DFT results

formula	space group	case	method	calculated minimum direct band gap [eV]	observed
B1 CaTe	-	at 0.5 GPa	DFT (LDA)	2.452	-
B3 BeSe	-	-1.5% uniaxial strain along [111]	HSE06@PBE	5.377	unstrained BeSe (zincblende, F-43m): smallest direct gap = 5.5 eV (direct gap at zone centre)
cubic BaSnO3	Pm-3m, cubic	-	DFT-PBE	0.939	smallest direct gap = 3.57 eV (cubic perovskite, single crystal, 300 K, STEM-EELS)
rock-salt CaO	Fm-3m	+1.6% uniaxial strain along [111]	GW (G0W0 from PBE)	6.359	unstrained CaO (NaCl type, Fm-3m): smallest direct gap = 6.88 eV (single crystal, 2 K, direct gap at X point)